DFT results

## AlZn3 (R-3m, #166)
r²SCAN+SOC results
cell volume per atom: 15 Å^3/atom

## NiFeCo2Zr2 (C2/m, #12)
SevenNet-0 (machine-learned potential) results
remark: without LO-TO splitting
ω_max(Γ): 252 cm^-1

## CsC2O2 (C2/m, #12)
AM05 results
remark: doubtful: it includes the strain energy of another functional's geometry
ΔH_f: -1.1 eV per atom

## LiYS2 (R-3m)
HSE06 hybrid DFT results
calculated bandgap energy: 2.8 eV

## B4PAsSb2 (I-42m, #121)
TM results
harmonic mean of the directional hole effective masses: 0.238 mₑ

## Mg5Se2STe2 (Cm, #8)
MS0 results
ΔH_f: -1.2 eV per atom

## InScDy2O (P4/mmm, #123)
r2SCAN meta-GGA results
net magnetic moment μ: 1.8 μ_B/atom

## BaNa2SiTe4 (I-42m, #121)
PET-OMAD-S+D3(BJ) (machine-learned potential) results
ΔH_f: -0.8 eV per atom

## BN (Fmm2, #42), at 1.5 GPa
r²SCAN+rVV10 results
cell volume per atom: 9 Å^3/atom
experimental value: BN (F-43m) at ambient pressure: volume 5.91 Å³/atom (diffraction)

## HgAu2SiS3Te (Cm, #8)
r2SCAN meta-GGA results
a-axis length: 9.116 Å
b: 7.723 Å
lattice parameter c: 7.179 Å
mass per unit volume: 6.925 g/cc
mean nearest-neighbour (NN) spacing: 2.305 Å
conventional unit-cell parameter β: 126.6 °

## NbPd2 (Immm)
PET-OMat-S (machine-learned potential) results
lowest optical-branch frequency at the BZ center (negative for an imaginary mode): 127.0 cm^-1

## BaB2GeO6 (R-3, #148), uniaxial [0001] strain of -0.75%
HSE06 hybrid DFT results
calculated direct band gap: 6.312 eV

## In2GaAsSb2 (P-4m2), at 6 GPa
HISS results
calculated direct band gap: 1.008 eV

## SnZn2AgSr (Imm2, #44)
DFT (PBEsol) results
ΔH_f: -0.3 eV per atom

## Al2Cs2P2S (C2/m, #12), biaxially strained by +1% in the (001) plane
DFT (PBEsol) results
lowest optical-branch frequency at the BZ center (negative for an imaginary mode): 51.94 cm^-1

## W2V (I4/mmm, #139), shear strain of +1.5% between the [001] and [110] directions
MACE-MPA-0 (machine-learned potential) results
lowest optical-branch frequency at the BZ center (negative for an imaginary mode): 154.5 cm^-1

## NiHfSrAs2 (I-4m2, #119)
HSE06 hybrid DFT results
ΔH_f: -1.0 eV per atom

## Ta2TiBaO8 (P-3m1, #164)
DFT (PBEsol) results
lowest optical-branch frequency at the BZ center (negative for an imaginary mode): -39.66 cm^-1
average electronic part of the relative permittivity: 4.062
directionally averaged long-wavelength refractive index: 2.015
birefringence (n_e − n_o): -0.042

## Pt4Ru (R-3m, #166)
optB88-vdW results
ΔH_f: 0.0 eV per atom

## SnTaSSe3 (P3m1, #156)
r²SCAN+D3(BJ) results
cell volume per atom: 23 Å^3/atom

## AlHg2KS4 (I222, #23), at 1 GPa
r²SCAN+rVV10+SOC results
calculated bandgap energy: 1.7 eV

## In2AuNi2 (P3m1, #156)
WC results
density of states within about 0.2 eV of the Fermi energy: 0.517 states/eV per atom

## Ag3Ni5 (Cmmm, #65)
DFT (PBEsol) results
density of states within about 0.2 eV of the Fermi energy: 1.338 states/eV per atom
spin polarisation in the vicinity of the Fermi level: -67.16 %
isotropic shear modulus μ (Hill approximation): 63.07 GPa
isotropic Young's modulus in the Voigt–Reuss–Hill (VRH) scheme: 168.9 GPa
largest on-site spin moment: 0.508 μ_B
Poisson's ratio (Hill): 0.339

## FeN4 (P-1)
DFT (PBEsol) results
density of states within about 0.2 eV of the Fermi energy: 0.340 states/eV per atom
spin polarisation in the vicinity of the Fermi level: -43.91 %
largest on-site spin moment: 0.111 μ_B

## TiSiO4 (P63mc)
HSE06 hybrid DFT results
calculated direct band gap: 5.826 eV

## Al2Ba2Se5 (P-3m1, #164)
SevenNet-l3i5+D3(BJ) (machine-learned potential) results
remark: without LO-TO splitting
ω_max(Γ): 454 cm^-1

## Mg4SSe3 (Pm-3m), -0.8% uniaxial strain along [110]
PET-OMAD-S (machine-learned potential) results
strain energy: 0.432 meV atom⁻¹
σ (uniaxial, tension positive): -0.876 GPa

## SrPbF6 (Fm-3m), on the lattice of SrThF6
r2SCAN meta-GGA results
remark: without LO-TO splitting
ω_max(Γ): 491 cm^-1

## Li2AuZr (Pmm2, #25)
optB88-vdW results
calculated bandgap energy: 0.0 eV

## Cs3Bi3SeS5 (Cm)
DFT (PBEsol) results
remark: doubtful
total (electronic + ionic) dielectric constant: 35

## AlAg2Cu (I4/mmm, #139)
DFT-LDA results
remark: doubtful
mean Fermi velocity ⟨v_F⟩: 12.20 10⁵ m/s

## Al2Mo3Nb3C4 (P3m1, #156)
DFT (PBEsol) results
elastic constant C33: 363.2 GPa
elastic constant C44: 148.6 GPa
Poisson's ratio (Hill): 0.263
speed of sound (longitudinal, polycrystalline): 7.303 km s⁻¹
transverse elastic wave velocity in the polycrystal: 4.142 km s⁻¹
Debye characteristic temperature from elastic data: 587.3 K